PbSn4S5 (I4/mmm) / DFT-PBEsol / elastic stiffness coefficient c$_{44}$ 17.13 GPa / Poisson's ratio (Hill) 0.279 / polycrystalline P-wave velocity 4.221 km/s / speed of sound (shear waves, polycrystal) 2.338 km/s / Debye temperature Θ$_{D}$ from the average sound velocity 268.7 K
layered LiNiO2 (R-3m), -0.75% biaxial strain in the (0001) plane / DFT-PBE / V/N 8.5 Å³ per atom
Cd$_{2}$GeSiN$_{4}$ (Pc), same cell size and shape as Cd$_{2}$SnSiN$_{4}$ / HSE06@PBE / calculated E$_{g}$^dir 2.094 eV
intermetallic Mn$_{3}$Ga (Pm-3n) / MACE-MPA-0 (machine-learned potential) (remark: not the ground state) / E$_{form}$ -0.02 eV/atom
LiFeP (P4/nmm), +3% uniaxial strain along [001] / DFT-r2SCAN / N(E) within ~0.2 eV of E$_{F}$ 0.489 states/eV per atom / elastic strain energy 3.659 meV per atom / uniaxial tensile stress (negative in compression) 2.804 GPa
Li4Ti2SiGeO10 (P-4m2), +2.4% biaxial strain in the (001) plane / DFT-PBEsol / harmonic mean of the directional hole effective masses 1.481 m_0 / elastic strain energy 6.170 meV per atom / avg. in-plane stress (+ = tension) 3.948 GPa
cerium zirconium sulfide Ce$_{2}$ZrS$_{6}$ (P-3m1) / SevenNet-0 (machine-learned potential) / K$_{0}$ 80 GPa
Y$_{4}$S$_{5}$O (Cm) / DFT-PBEsol / harmonic mean of the directional hole effective masses 0.508 m_0
cubic antiperovskite Sr$_{3}$NBi / r2SCAN+SOC / V/N 28.5 Å³ per atom
intermetallic Li$_{3}$Cd (Fm-3m) / DFT-PBE / N(E) within ~0.2 eV of E$_{F}$ 0.458 states/eV per atom / mean magnitude of the group velocity on the Fermi surface 7.757 10⁵ m/s
sarcopside-type Ni$_{3}$P$_{2}$O$_{8}$, under uniaxial strain of +2% in the [010] direction / DFT-PBEsol (remark: doubtful) / magnetic moment per atom 0.46 μB per atom
WSeTe, freestanding sheet / DFT-PBEsol (remark: doubtful) / E$_{vac}$ − E$_{CBM}$ 3.20 eV
CoPd3Si4 (Pm) / PET-OMat-S (machine-learned potential) / Hill-averaged shear modulus G$_{H}$ 60.96 GPa / isotropic Young's modulus in the Voigt–Reuss–Hill (VRH) scheme 161.5 GPa / Poisson's ratio (Hill) 0.325 / polycrystalline P-wave velocity 5.717 km/s / speed of sound (shear waves, polycrystal) 2.913 km/s / Debye temperature Θ$_{D}$ from the average sound velocity 401.6 K
barium strontium nickel oxide BaSrNiO$_{3}$ (C2/c) / DFT-r2SCAN / calculated E$_{g}$ sampled on the k-grid (possibly larger than the full-zone gap, set to 0 when less than 0.1 eV) 1.40 eV
ZrGeO$_{4}$ (zirconium orthogermanate) (I-4m2), under 6 GPa / DFT-r2SCAN / calculated E$_{g}$ 3.86 eV
CrTi$_{6}$C$_{4}$Al (P-6m2) / MACE-MPA-0 (machine-learned potential) / V/N 12.5 Å³ per atom
PbCl2-type barium dibromide / DFT-PBE / D$_{calc}$ 4.636 g cm⁻³ / average nearest-neighbor distance 3.300 Å / cell parameter a 8.364 Å / unit-cell parameter b 5.063 Å / lattice parameter c 10.05 Å / mean first-shell distance at the Br site 3.335 Å [expt.: density 4.781 g/cm³ (orthorhombic, 298 K), a = 8.276, b = 4.956, c = 9.919 Å (diffraction, on the paper's own axes)]
intermetallic Cr$_{3}$Pb (Pm-3n) / DFT-PBE (remark: doubtful) / N(E) within ~0.2 eV of E$_{F}$ 1.059 states/eV per atom
LaTaN$_{2}$O (Fmmm), under uniaxial strain of +1% in the [010] direction / DFT-r2SCAN / elastic strain energy 1.198 meV per atom / uniaxial tensile stress (negative in compression) 3.121 GPa
In$_{2}$SeS (P-3m1) / DFT (LDA) (remark: without LO-TO splitting) / highest phonon wavenumber at q = 0 (without LO–TO splitting) 283 1/cm
WSSe, freestanding sheet, biaxially strained in plane by +3% / PBE0@PBE / calculated E$_{g}$ 2.40 eV
HfGe$_{2}$SiO$_{8}$ (C2) / mBJ (remark: doubtful) / harmonic mean of the directional hole effective masses 5.234 m_0
CdCl$_{2}$ (cadmium dichloride) (R-3m) / rev-vdW-DF2 / V/N 25.0 Å³ per atom [expt.: volume 24.94 Å³/atom (diffraction)]
tungsten molybdenum sulfide WMoS$_{4}$ (P-6m2), biaxially strained by -1.5% in the (0001) plane / PBE0 / calculated E$_{g}$ 2.10 eV [expt.: unstrained WMoS4 (alloy, P63/mmc): band gap 1.4 eV (photoluminescence at ambient conditions)]
intermetallic BaZrAl$_{8}$ (C2/m), under uniaxial strain of +1.2% in the [010] direction / DFT-r2SCAN / cell parameter a 11.83 Å / unit-cell parameter b 4.638 Å / lattice parameter c 8.103 Å / D$_{calc}$ 3.544 g cm⁻³ / average nearest-neighbor distance 2.707 Å / shortest Al–neighbor distance in the first coordination shell 2.577 Å
cadmium zinc selenide Cd$_{3}$ZnSe$_{4}$ (P-43m) / DFT-PBEsol / V/N 26.7 Å³ per atom
intermetallic TaNbRu$_{2}$ (P4/mmm), biaxially strained by +2.25% in the (001) plane / DFT-PBEsol / N(E) within ~0.2 eV of E$_{F}$ 0.989 states/eV per atom / avg. in-plane stress (+ = tension) 7.233 GPa
intermetallic TiTaAl$_{6}$ (P4/mmm), biaxially strained by -1% in the (001) plane / PET-MAD-S 1.6 (machine-learned potential) / V/N 15.4 Å³ per atom
β-moly disilicide, +3% biaxial strain in (0001), no Poisson relaxation / PET-OMat-S (machine-learned potential) / elastic strain energy 30.75 meV per atom / avg. in-plane stress (+ = tension) 11.15 GPa
tin lead silicide Sn$_{2}$PbSi (P-4m2) / PET-MAD-S 1.6 (machine-learned potential) / K$_{0}$ 44 GPa
Si$_{2}$CGe (P3m1), under uniaxial strain of +0.75% in the [1-100] direction / DFT-PBEsol / N(E) within ~0.4 eV of E$_{F}$ 0.227 states/eV per atom / elastic strain energy 0.293 meV per atom / uniaxial tensile stress (negative in compression) 0.880 GPa
Mo4S3Te5 (Pm), -1.5% biaxial strain in the (001) plane / vdW-DF-cx / N(E) within ~0.4 eV of E$_{F}$ 0.387 states/eV per atom